{"compound": "ordered Ga₀.₅Al₀.₅Sb(112̄0) surface", "space_group": "P3m1, #156", "system": "6.6 Å film", "method": "BLYP+D3", "IP [eV]": 4.62}
{"compound": "Al₂CO(112̄0) surface", "space_group": "P6̄m2, #187", "system": "8.6 Å film", "method": "HSE06@PBE", "computed lowest direct band-gap energy E_dir [eV]": 3.578}
{"compound": "ordered Si₀.₂₅Ge₀.₇₅", "space_group": "P4̄m2, #115", "system": "Si-site P (P_Si), 1 in 8", "method": "DFT (PBEsol)", "cell length a [Å]": 3.974, "unit-cell edge length c [Å]": 5.600, "mean distance between the dopant and its 4 nearest neighbours [Å]": 2.420, "volume change per atom [%]": 0.458}
{"compound": "Al₄Ni₃(0 0 1) surface", "space_group": "C2/m, #12", "system": "12.4 Å film", "method": "RPBE", "average DOS within approximately ±0.2 eV of the Fermi level [states/eV per atom]": 0.534}
{"compound": "wulfenite (MoO₄Pb)", "system": "neutral native Mo interstitial (Moᵢ), 24-atom cell", "method": "r2SCAN meta-GGA", "maximum atomic displacement in the host lattice [Å]": 0.431}
{"compound": "NbTe₄W", "space_group": "Pmn2₁, #31", "system": "ultrathin sheet, 1 layer", "method": "PBE+D3(BJ)", "average DOS within approximately ±0.2 eV of the Fermi level [states/eV per atom]": 0.260}
{"compound": "In3As2Sb", "space_group": "P1", "system": "Ga substituting for In (site 4 of 6), 1 in 12", "method": "DFT (PBEsol)", "cell length a [Å]": 4.381, "b lattice parameter [Å]": 7.614, "unit-cell edge length c [Å]": 11.58, "mean distance between the dopant and its 4 nearest neighbours [Å]": 2.577, "volume change per atom [%]": -1.682}
{"compound": "KAuS", "space_group": "Cmcm", "system": "(100) surface, 12.5 Å film", "method": "HSE06@PBE", "computed lowest direct band-gap energy E_dir [eV]": 2.969}
{"compound": "CuLaO₄Sr", "space_group": "I4mm, #107", "method": "DFT (PBEsol)", "cell length a [Å]": 3.828, "unit-cell edge length c [Å]": 12.32}
{"compound": "ordered In₀.₇₅Ga₀.₂₅Te₀.₂₅Se₀.₇₅", "space_group": "P3m1, #156", "system": "neutral In antisite on the Ga site (In_Ga), 32-atom cell, from the pure elements", "method": "r2SCAN+D4", "defect formation energy [eV]": 0.05}
{"compound": "InNi₂Sb", "space_group": "Pmn2₁, #31", "method": "DFT (PBEsol)", "formation energy [eV per atom]": -0.20}
{"compound": "FeSe", "system": "Se-site As (As_Se) in a sheet, 5.56% As", "method": "r2SCAN meta-GGA", "remark": "doubtful", "WF [eV]": 4.54}
{"compound": "BVS4", "space_group": "I-4", "system": "(100) surface, 5.1 Å film", "method": "DFT (PBE)", "computed band gap [eV]": 0.47}
{"compound": "Ir2Pd3", "space_group": "Immm", "method": "PET-OMat-S (machine-learned potential)", "bulk modulus B0 [GPa]": 220}
{"compound": "S₂SeTi₃(0 1 0) surface", "space_group": "Cm, #8", "system": "4.9 Å film", "method": "RPBE", "computed band gap [eV]": 0.00}
{"compound": "NbS₄Ti", "space_group": "Cmmm, #65", "system": "S-site N (N_S) (next to 2 Nb and 1 Ti), 1 in 16", "method": "DFT-LDA", "remark": "doubtful: it includes the strain energy of another functional's geometry", "energy of substitution [eV]": 0.47}
{"compound": "ordered Si₀.₅Ge₀.₅", "space_group": "Pmma, #51", "system": "neutral Ge antisite on the Si site (Ge_Si), under +3% of biaxial strain in the (010) plane ({110} on the underlying cubic axes), 32-atom cell", "measured": "Si0.5Ge0.5 (alloy, amorphous): optical gap 1.43 eV (film, hydrogenated a-Si,Ge:H, about 50 at.% Ge, magnetron sputtered, Tauc plot)", "method": "HSE06 hybrid DFT", "computed widest gap in the density of states around EF [eV]": 0.431, "computed energy gap between occupied and unoccupied states [eV]": 0.431}
{"compound": "ordered Cd₀.₇₅Hg₀.₂₅Te", "space_group": "P4̄3m, #215", "method": "MACE-MPA-0 (machine-learned potential)", "largest normal-mode wavenumber at the simulation cell's Brillouin-zone center [cm⁻¹]": 128.2, "CdTe–HgTe mixing energy (F4̄3m endmembers as reference) [meV/atom]": 0.915}
{"compound": "Mg₄SrTi", "space_group": "P6̄m2, #187", "system": "neutral Mg antisite on the Ti site (Mg_Ti), 36-atom cell, from the pure elements", "method": "PET-OMat-S (machine-learned potential)", "defect formation energy [eV]": -0.91}
{"compound": "MgTe", "space_group": "F-43m", "measured": "MgTe (P63mc): volume 32.42 Å³/atom (diffraction)", "method": "DFT (PBE)", "volume [Å^3/atom]": 34.5}
{"compound": "ordered HfMo₀.₅W₀.₅O₅", "space_group": "Cm, #8", "method": "RPBE", "volume [Å^3/atom]": 14.3}
{"compound": "ordered LiTa₀.₅Nb₀.₅O₃(112̄0) surface", "space_group": "R3̄, #148", "system": "5.2 Å film", "method": "HSE06@PBE", "remark": "doubtful: the cells may differ in a second way, such as a distortion that only some of them made, so their differences needn't come from the stated change", "IP [eV]": 7.85}
{"compound": "IIn(1 0 0) surface", "space_group": "Cmcm, #63", "system": "7.1 Å film", "method": "PBE0@PBE", "IP [eV]": 5.89}
{"compound": "HfO₆Pb₂Sn", "space_group": "P4mm, #99", "method": "HSEsol", "computed band gap [eV]": 3.44}